Computed values

Q: What does PBE+U give for Co1 Li1 O6 Si2 [Cc, #9]?
A: The lattice constant a is 7.368 Å, the lattice constant b is 7.308 Å, the lattice constant c is 10.40 Å and the β of the conventional cell is 109.5 °.

Task: estimate the r2SCAN result for Mg₂Pb (magnesium plumbide) [Fm3̄m, #225] (6 GPa).
Answer: lattice constant a 6.573 Å, density 5.984 g/cm³, mean distance to the nearest neighbour 2.846 Å, shortest distance from Pb to its first shell of neighbours 2.846 Å, longest distance from Pb to its first shell of neighbours 2.846 Å and change in volume -10.51 %
Measurements on Mg2Pb (Fm-3m) at ambient pressure find a = 6.836 Å (300 K). Measurements on Mg2Pb (antifluorite, Fm-3m) at ambient pressure find a density of 5.1 g/cm³.

Q: What does PBEsol give for TiVO₄ (titanium vanadium oxide) [Cmmm, #65] (+0.5% isotropic strain within the (010) plane)?
A: The lattice constant a is 6.472 Å, the lattice constant b is 6.488 Å, the lattice constant c is 2.889 Å, the density is 4.456 g/cm³, the mean distance to the nearest neighbour is 1.924 Å and the shortest distance from Ti to its first shell of neighbours is 1.936 Å.

Q: What does r2SCAN give for Hf₄WSi₅ (hafnium tungsten silicide) [R3̄m, #166]?
A: The lattice constant a is 3.730 Å, the lattice constant c is 45.59 Å, the density is 9.413 g/cm³, the mean distance to the nearest neighbour is 2.621 Å, the shortest distance from Hf to its first shell of neighbours is 2.667 Å and the longest distance from Hf to its first shell of neighbours is 2.674 Å.

Task: estimate the PBE result for Mg₂CdZnSe₄ (magnesium cadmium zinc selenide) [Pm, #6].
Answer: lattice constant a 6.912 Å, lattice constant b 4.228 Å, lattice constant c 7.324 Å, density 4.207 g/cm³, mean distance to the nearest neighbour 2.551 Å and β of the conventional cell 90.03 °

Q: What does PBEsol give for ordered Hf₀.₅Ti₀.₅Si₂ [Amm2, #38] (ε_[100] = +1.5%, uniaxial)?
A: The lattice constant a is 3.657 Å, the lattice constant b is 3.573 Å, the lattice constant c is 13.87 Å, the density is 6.208 g/cm³, the mean distance to the nearest neighbour is 2.538 Å and the shortest distance from Si to its first shell of neighbours is 2.419 Å.

Q: What does PBE give for Rb₄VS₄ (rubidium vanadium sulfide) [P4̄3m, #215]?
A: The lattice constant a is 6.707 Å, the density is 2.868 g/cm³, the mean distance to the nearest neighbour is 2.733 Å, the shortest distance from V to its first shell of neighbours is 2.249 Å and the longest distance from V to its first shell of neighbours is 2.249 Å.

Task: estimate the PBE result for intermetallic Ni₃InBi [P6̄m2, #187].
Answer: lattice constant a 4.310 Å, lattice constant c 5.200 Å, density 9.921 g/cm³ and mean distance to the nearest neighbour 2.543 Å

Q: What does PBE give for Ge6 Nb6 Ni16 Si1 [Fm3̄m, #225]?
A: The lattice constant a is 11.43 Å.

Q: What does PBEsol give for AgAu₂N (silver gold nitride) [P4/mmm, #123] (+1% isotropic strain within the (001) plane) (remark: doubtful)?
A: The lattice constant a is 4.228 Å, the mean distance to the nearest neighbour is 2.123 Å and the shortest distance from N to its first shell of neighbours is 2.114 Å.

Task: estimate the PBEsol result for 4H-Ag [P63/mmc].
Answer: lattice constant a 2.872 Å, lattice constant c 9.335 Å, density 10.75 g/cm³ and mean distance to the nearest neighbour 2.863 Å
As measured, Ag (P63/mmc) has a = 2.886, c = 10 Å (diffraction). As measured, Ag (cubic close-packed, Fm-3m) has a density of 10.5 g/cm³.

Q: What does r²SCAN+D3(BJ) give for RuO₄ (ruthenium tetroxide) [P4̄3n, #218] (2 GPa)?
A: The lattice constant a is 8.100 Å, the density is 4.126 g/cm³, the mean distance to the nearest neighbour is 1.687 Å, the shortest distance from O to its first shell of neighbours is 1.687 Å, the longest distance from O to its first shell of neighbours is 1.687 Å and the change in volume is -8.523 %.
In experiments on RuO4 (monoclinic, C2/c) at ambient pressure, the density is 3.29 g/cm³ (relative density).

Q: What does PBE+D3(BJ) give for In2SeS [Cm]?
A: The lattice constant a is 16.47 Å, the lattice constant b is 3.950 Å, the lattice constant c is 12.28 Å, the density is 5.139 g/cm³, the mean distance to the nearest neighbour is 2.572 Å and the β of the conventional cell is 124.2 °.

Task: estimate the PBE result for intermetallic AgIn [P6̄m2, #187] (ε_[112̄0] = +1.5%, uniaxial).
Answer: lattice constant a 3.244 Å, lattice constant c 4.673 Å, density 8.593 g/cm³, mean distance to the nearest neighbour 2.994 Å, shortest distance from Ag to its first shell of neighbours 2.994 Å and longest distance from Ag to its first shell of neighbours 3.296 Å

Task: estimate the r²SCAN+D3(BJ) result for Mo3 S6 Se2 W1 [Pm, #6].
Answer: lattice constant a 5.542 Å, lattice constant b 3.203 Å, lattice constant c 12.55 Å, density 6.125 g/cm³, mean distance to the nearest neighbour 2.419 Å and β of the conventional cell 90.02 °

Q: What does PBEsol give for InGaSb2 [Cm] (P1 order)?
A: The lattice constant a is 23.20 Å, the lattice constant b is 4.457 Å, the lattice constant c is 7.754 Å, the density is 5.640 g/cm³, the mean distance to the nearest neighbour is 2.693 Å and the β of the conventional cell is 109.4 °.

Q: What does r²SCAN+rVV10 give for Nb₂WMoS₈ (niobium tungsten molybdenum sulfide) [Pmm2, #25] (+1% isotropic strain within the (010) plane)?
A: The lattice constant a is 3.290 Å, the lattice constant b is 12.04 Å, the lattice constant c is 5.707 Å, the density is 5.301 g/cm³, the mean distance to the nearest neighbour is 2.443 Å and the shortest distance from Mo to its first shell of neighbours is 2.433 Å.

Q: What does PBEsol give for Ge1 Ni2 Pt2 Si3 [Pm, #6] (+1.6% isotropic strain within the (001) plane)?
A: The lattice constant a is 5.470 Å, the lattice constant b is 3.530 Å, the lattice constant c is 5.754 Å, the density is 9.931 g/cm³, the mean distance to the nearest neighbour is 2.331 Å and the shortest distance from Ge to its first shell of neighbours is 2.346 Å.

Q: What does r2SCAN give for AuCu2Sn3 [Cm]?
A: The lattice constant a is 12.69 Å, the lattice constant b is 4.236 Å, the lattice constant c is 8.976 Å, the density is 9.363 g/cm³, the mean distance to the nearest neighbour is 2.613 Å and the β of the conventional cell is 90.48 °.

Task: estimate the PBEsol result for monoclinic copper germanium sulfide (+2% isotropic strain within the (001) plane).
Answer: lattice constant a 6.512 Å, lattice constant b 11.35 Å, lattice constant c 6.351 Å, density 4.450 g/cm³, mean distance to the nearest neighbour 2.259 Å and shortest distance from S to its first shell of neighbours 2.237 Å
In the lab, Cu2GeS3 (Cc) shows a = 5.3 Å (on the paper's own axes). In the lab, unstrained Cu2GeS3 (Cc) shows a density of 4.36 g/cm³.

Q: What does PBE give for BaHfFe₂Si₂ (barium hafnium iron silicide) [P4mm, #99]?
A: The lattice constant a is 3.961 Å, the lattice constant c is 7.855 Å, the density is 6.517 g/cm³, the mean distance to the nearest neighbour is 2.535 Å, the shortest distance from Fe to its first shell of neighbours is 2.312 Å and the longest distance from Fe to its first shell of neighbours is 2.801 Å.

Q: What does PBEsol give for rhombohedral potassium niobate [R3m, #160]?
A: The lattice constant a is 5.657 Å, the lattice constant c is 6.946 Å, the density is 4.659 g/cm³ and the mean distance to the nearest neighbour is 2.072 Å.
Experiment gives KNbO3 (rhombic, Amm2) a density of 4.64 g/cm³.

Task: estimate the PBE result for Br1 Cs1 F2 Tl1 [Imm2, #44].
Answer: lattice constant a 7.944 Å, lattice constant b 9.753 Å, lattice constant c 7.595 Å, density 5.138 g/cm³, mean distance to the nearest neighbour 2.560 Å and shortest distance from F to its first shell of neighbours 2.221 Å

Task: estimate the PBE result for Li2TaNbO6 [P4/m] (at 3 GPa).
Answer: lattice constant a 5.378 Å, lattice constant c 3.923 Å, density 5.616 g/cm³, mean distance to the nearest neighbour 2.052 Å, shortest distance from Li to its first shell of neighbours 2.371 Å and longest distance from Li to its first shell of neighbours 2.371 Å

Task: estimate the PBE result for intermetallic TaNbV₃Mn [R3m, #160] (-1% isotropic strain within the (0001) plane).
Answer: lattice constant a 4.992 Å, lattice constant c 12.12 Å, density 9.172 g/cm³, mean distance to the nearest neighbour 2.620 Å, shortest distance from Nb to its first shell of neighbours 2.898 Å and longest distance from Nb to its first shell of neighbours 3.051 Å

Task: estimate the r2SCAN result for Sc₅In₂N₇ (scandium indium nitride) [C2/m, #12] (-1.5% isotropic strain within the (001) plane).
Answer: lattice constant a 13.85 Å, lattice constant b 3.183 Å, lattice constant c 7.892 Å, density 5.665 g/cm³, mean distance to the nearest neighbour 2.228 Å and shortest distance from N to its first shell of neighbours 2.217 Å

Task: estimate the PBEsol result for Cd₅ZnS₆ (cadmium zinc sulfide) [R3, #146] (-2% isotropic strain within the (0001) plane).
Answer: lattice constant a 6.906 Å, lattice constant c 20.25 Å, density 4.882 g/cm³, mean distance to the nearest neighbour 2.422 Å, shortest distance from Zn to its first shell of neighbours 2.321 Å and longest distance from Zn to its first shell of neighbours 2.341 Å

Q: What does PBEsol give for BaSrTi₂O₆ (BST50) [Pmm2, #25] (9 GPa)?
A: The lattice constant a is 3.877 Å, the lattice constant b is 7.748 Å, the lattice constant c is 3.877 Å, the density is 5.942 g/cm³, the mean distance to the nearest neighbour is 2.087 Å and the shortest distance from Ba to its first shell of neighbours is 2.740 Å.

Q: What does PBEsol give for ordered Ga₀.₅Al₀.₅N [Pm, #6] (-2.4% isotropic strain within the (010) plane)?
A: The lattice constant a is 7.276 Å, the lattice constant b is 3.202 Å, the lattice constant c is 7.278 Å, the density is 4.896 g/cm³, the mean distance to the nearest neighbour is 1.888 Å and the shortest distance from Ga to its first shell of neighbours is 1.914 Å.

Task: estimate the r²SCAN+D3(BJ) result for TaMo₂ReS₈ (tantalum molybdenum rhenium sulfide) [Pmm2, #25] (-1.5% isotropic strain within the (010) plane).
Answer: lattice constant a 3.134 Å, lattice constant b 12.43 Å, lattice constant c 5.432 Å, density 6.398 g/cm³, mean distance to the nearest neighbour 2.391 Å and shortest distance from S to its first shell of neighbours 2.384 Å

Task: estimate the PBEsol result for FeSb (iron monoantimonide) [P6₃/mmc, #194] (antiferromagnetic order between adjacent (0001) planes).
Answer: lattice constant a 3.929 Å, density 8.950 g/cm³ and mean distance to the nearest neighbour 2.523 Å
In the lab, FeSb (NiAs type, P63/mmc) shows a = 4.072, c = 5.14 Å. In the lab, FeSb (hexagonal, P63/mmc) shows a density of 8.05 g/cm³ (X-ray diffraction).

Task: estimate the PBEsol result for TiTaNbC₃ (titanium tantalum niobium carbide) [P3̄m1, #164] (2 GPa).
Answer: lattice constant a 3.108 Å, lattice constant c 15.18 Å, density 9.359 g/cm³, mean distance to the nearest neighbour 2.186 Å, shortest distance from Ti to its first shell of neighbours 2.162 Å and longest distance from Ti to its first shell of neighbours 2.184 Å